{"compound": "SrAu2Zn2", "space_group": "#139", "system": "(100) facet, 4.2 Å film", "method": "DFT-HSE06", "remark": "doubtful: it includes the strain energy of another functional's geometry", "specific surface energy [J m-2]": 0.79}
{"compound": "La2Cu3PtGe4", "space_group": "#115", "system": "neutral vacancy on the Ge sublattice (VGe) (site 1 of 3), 30-atom cell, from the pure elements", "method": "DFT-HSE06", "remark": "doubtful: it includes the strain energy of another functional's geometry", "formation enthalpy [eV]": 1.03}
{"compound": "MgLa2YO", "space_group": "P4/mmm", "system": "neutral Y-on-La antisite, 30-atom cell", "method": "DFT-HSE06", "electronic DOS in a window of about ±0.4 eV centered on the Fermi energy [states/eV per atom]": 0.683}
{"compound": "InGa3Se3S", "space_group": "Pm", "system": "sheet, 1 layer", "method": "r2SCAN+D4", "remark": "doubtful: it includes the strain energy of another functional's geometry", "formation enthalpy [eV/atom]": -0.64}
{"compound": "CaCuO2", "space_group": "#123", "system": "Pt incorporated on the Ca sublattice (PtCa), 1 in 8", "method": "OFR2", "electronic DOS in a window of about ±0.4 eV centered on the Fermi energy [states/eV per atom]": 0.301}
{"compound": "Ti2InN", "system": "(11-20) film, about 9 Å thick (on the ordered crystal's own axes)", "method": "DFT-PBEsol", "a [Å]": 5.307, "b-axis lattice constant [Å]": 7.152, "mean nearest-neighbour distance [Å]": 2.235, "thickness d from the bottommost to the topmost atom [Å]": 8.057}
{"compound": "ordered Sc3In0.5Ga0.5", "space_group": "#123", "system": "Ta incorporated on the Sc sublattice (TaSc) (next to 4 In and 8 Sc), 1 in 24", "method": "DFT-r2SCAN", "ΔE_sub [eV]": 0.98}
{"compound": "Hf2Zr3C2N3", "space_group": "#139", "method": "rev-vdW-DF2", "electronic DOS in a window of about ±0.2 eV centered on the Fermi energy [states/eV per atom]": 0.249}
{"compound": "Ag2CdGeS4", "space_group": "Pmn21", "experimental value": "Ag2CdGeS4 (orthorhombic): band gap = 2.32 eV", "method": "r2SCAN+rVV10", "calculated largest eigenvalue gap in the neighborhood of the Fermi level [eV]": 1.068, "calculated highest occupied to lowest unoccupied eigenvalue gap [eV]": 1.068}
{"compound": "Y2Rh3GaGe4", "space_group": "#115", "method": "DFT-r2SCAN", "electronic DOS in a window of about ±0.4 eV centered on the Fermi energy [states/eV per atom]": 0.448}
{"compound": "PbN3Br", "space_group": "#62", "system": "(010) facet, 6.3 Å film", "method": "DFT-r2SCAN", "EA [eV]": 3.53}
{"compound": "rock-salt SnSe", "system": "(110) facet, 8.4 Å film", "experimental value": "SnSe (orthorhombic (GeS-type, Pnma)): electron affinity = 4.03 eV ((100) face, photoemission plus optical absorption)", "method": "optB88-vdW", "EA [eV]": 3.93}
{"compound": "Pb7SnS8", "space_group": "#123", "system": "P incorporated on the S sublattice (PS) (site 3 of 4), 1 in 16", "method": "DFT-r2SCAN", "calculated highest occupied to lowest unoccupied eigenvalue gap [eV]": 0.000}
{"compound": "InGa3Al2P6", "space_group": "#21", "system": "neutral Al-on-Ga antisite (AlGa) (site 1 of 2), 24-atom cell, from the pure elements", "method": "DFT-PBEsol", "formation enthalpy [eV]": -0.36}
{"compound": "PdCd", "system": "film, in (110) orientation,, about 11 Å thick, with Hg for the outermost Cd", "method": "DFT-PBEsol", "remark": "doubtful", "electronic DOS in a window of about ±0.2 eV centered on the Fermi energy [states/eV per atom]": 0.452}
{"compound": "Nb6MoRu", "space_group": "I4/mmm", "system": "(100) surface, 4.5 Å film", "method": "DFT-HSE06", "calculated energy gap [eV]": 0.00}
{"compound": "V2CrPd", "space_group": "#40", "method": "DFT-r2SCAN", "remark": "doubtful: the cells may be in different spin or electronic states, so their differences needn't come from the stated change", "electronic DOS in a window of about ±0.4 eV centered on the Fermi energy [states/eV per atom]": 0.865, "ΔE_mix vs. Pm-3n Cr3Pd and Pm-3n V3Pd [meV atom⁻¹]": -133.5}
{"compound": "RuCo2Al", "system": "film, in (110) orientation,, about 8 Å thick, with Pt for the outermost Al", "method": "DFT-PBEsol", "mean nearest-neighbour distance [Å]": 2.461, "thickness d from the bottommost to the topmost atom [Å]": 6.150, "distance from a substituted site to the nearest host atom in the film [Å]": 2.550}
{"compound": "Ti2AlC MAX phase", "space_group": "P63/mmc", "system": "Si substituting for C, 1 in 8", "method": "BEEF-vdW", "electronic DOS in a window of about ±0.4 eV centered on the Fermi energy [states/eV per atom]": 0.449}
{"compound": "gamma′-Ni3Al", "system": "Mn incorporated on the Al sublattice (MnAl), 1 in 8", "method": "DFT-PBEsol", "electronic DOS in a window of about ±0.4 eV centered on the Fermi energy [states/eV per atom]": 1.000, "near-E_F spin polarization [%]": -9.95, "net spin magnetization integrated over the cell [μB]": 7.845, "highest spin moment of any atom [μB]": 2.640}
{"compound": "SbAt3", "space_group": "#148", "method": "PET-MAD-S 1.6+D3(BJ) (machine-learned potential)", "C44 [GPa]": 11.04, "Poisson's ratio (Voigt–Reuss–Hill average)": 0.207}
{"compound": "IrCu3", "space_group": "#166", "method": "MACE-MPA-0 (machine-learned potential)", "average volume per atom [Å3/atom]": 12.8}
{"compound": "BaPdP", "space_group": "#187", "method": "r2SCAN+SOC", "remark": "doubtful: it includes the strain energy of another functional's geometry", "formation enthalpy [eV/atom]": -1.08}
{"compound": "AgZnPS4", "space_group": "#82", "method": "PET-OMat-S+D3(BJ) (machine-learned potential)", "Voigt–Reuss–Hill shear modulus [GPa]": 13.97, "Young's modulus E in the Hill approximation [GPa]": 37.47, "C11 [GPa]": 53.57, "C12 [GPa]": 24.53, "C13 [GPa]": 37.09, "C33 [GPa]": 53.82}
{"compound": "ordered Cd2Sn2.5Ge0.5O8", "space_group": "#2", "method": "RS-DDH", "calculated largest eigenvalue gap in the neighborhood of the Fermi level [eV]": 3.379, "calculated highest occupied to lowest unoccupied eigenvalue gap [eV]": 3.379}
{"compound": "V5Ir4Pt", "space_group": "P4/mmm", "system": "(110) surface, 7.7 Å film", "method": "DFT-PBEsol", "specific surface energy [J m-2]": 3.31}
{"compound": "Ba4AsSe2", "space_group": "#63", "system": "(110) facet, 8.7 Å film", "method": "DFT (LDA)", "IP [eV]": 0.90}
{"compound": "Ni5AlAs", "space_group": "P4/mmm", "method": "DFT-HSE06", "electronic DOS in a window of about ±0.4 eV centered on the Fermi energy [states/eV per atom]": 0.150}
{"compound": "CaAl2Te4", "space_group": "#97", "system": "(100) facet, 12.0 Å film", "method": "DFT-HSE06", "IP [eV]": 6.14}
{"compound": "CaAlAsO", "space_group": "#186", "system": "(11-20) facet, 5.8 Å film", "method": "DFT-PBEsol", "IP [eV]": 4.64}
{"compound": "ordered In0.6Ga0.4P", "space_group": "#44", "system": "(010) facet, 10.1 Å film", "method": "DFT (LDA)", "IP [eV]": 5.18}
{"compound": "NbPd5", "space_group": "C2/m", "system": "Pt substituting for Pd (site 2 of 3), 5% Pt", "method": "rev-vdW-DF2", "electronic DOS in a window of about ±0.4 eV centered on the Fermi energy [states/eV per atom]": 0.803}